{"formula": "Sn2PtS6", "sg": "P-3m1", "xc": "r2SCAN+D3(BJ)", "elastic modulus C13 [GPa]": 15.98, "elastic modulus C33 [GPa]": 28.74, "elastic modulus C44 [GPa]": 11.55, "Poisson's ratio (Voigt–Reuss–Hill average)": 0.236}
{"formula": "NiAgPd2In2", "sg": "P3m1", "xc": "HSE06", "lowest zone-center optical phonon frequency (negative if imaginary) [cm^-1]": 77.05}
{"formula": "Au2Pd4Sn3", "sg": "P-1, triclinic", "case": "fixed Au2Ag4Sn3 cell", "xc": "PBEsol", "nearest-neighbor distance averaged over all atoms [Å]": 2.773, "average distance from the Pd site to its first coordination shell [Å]": 2.986}
{"formula": "β-CeZnPO", "xc": "HSE06", "net magnetization [Bohr magnetons per atom]": 0.25}
{"formula": "CuS", "sg": "P63mc", "xc": "PET-MAD-S 1.6 (machine-learned potential)", "volume per atom [A^3/atom]": 17.3, "experiment": "CuS (P63/mmc): volume = 17.01 Å³/atom (diffraction)"}
{"formula": "Y4Ir7Si6", "sg": "Im-3m", "xc": "PET-OMAD-S (machine-learned potential)", "ΔHf [eV/atom]": -1.07}
{"formula": "α-titanium", "sg": "P6_3/mmc, hexagonal", "case": "shear strain of +4.5% between the [0001] and [11-20] directions", "xc": "PBEsol", "mean Fermi speed [10⁵ m/s]": 2.597, "strain energy [meV/atom]": 4.537, "shear stress σs [GPa]": 1.849}
{"formula": "CoAgCu3", "sg": "R3m", "xc": "BEEF-vdW", "volume per atom [A^3/atom]": 13.4}
{"formula": "RuBC", "sg": "P2_1/m, monoclinic", "xc": "r2SCAN", "ΔHf [eV/atom]": 0.33}
{"formula": "Co2Pt4AuCu", "sg": "P4mm, tetragonal", "case": "(110) biaxial strain, ε = +3%", "xc": "EAM (force field)", "volume per atom [A^3/atom]": 13.9}
{"formula": "KH2PO3S", "sg": "Cm, monoclinic", "case": "(001) biaxial strain, ε = +1%", "xc": "HSE06@PBE", "calculated lowest direct band-gap energy E_dir [eV]": 5.989}
{"formula": "LaCuO3", "sg": "Pm-3m", "xc": "r2SCAN", "volume per atom [A^3/atom]": 11.3, "experiment": "LaCuO3 (P4/mmm): volume = 11.59 Å³/atom (diffraction)"}
{"formula": "Cs4MgCdSn2", "sg": "C2/m", "case": "C2/m order with 33% unlike pairs", "xc": "PBEsol+D3(BJ)", "remark": "doubtful: it includes the strain energy of another functional's geometry", "ΔHf [eV/atom]": -0.27}
{"formula": "LaAu2Si2", "sg": "P4/nmm", "xc": "PBEsol", "elastic modulus C33 [GPa]": 180.2, "elastic modulus C44 [GPa]": 55.53, "Poisson's ratio (Voigt–Reuss–Hill average)": 0.335, "longitudinal sound speed in the polycrystalline material [km s⁻¹]": 4.232, "S-wave velocity of the polycrystalline material [km s⁻¹]": 2.108, "elastic Debye temperature θD [K]": 262.8}
{"formula": "PdAuSi4", "sg": "P4/mmm, tetragonal", "xc": "r2SCAN", "DOS near EF (about ±0.2 eV) [states/eV per atom]": 0.406}
{"formula": "Ba2GeTe4", "sg": "P2_1/m, monoclinic", "xc": "PBEsol", "ΔHf [eV/atom]": -1.02}